Calculated properties

* ordered In₀.₇₅Ga₀.₂₅As (R3m): r2SCAN (remark: doubtful: so small a gap may close between the k-points) calculated energy band gap 0.02 eV; vs experiment: In0.75Ga0.25As (alloy, F-43m): band gap = 0.57 eV (13 K, photoluminescence)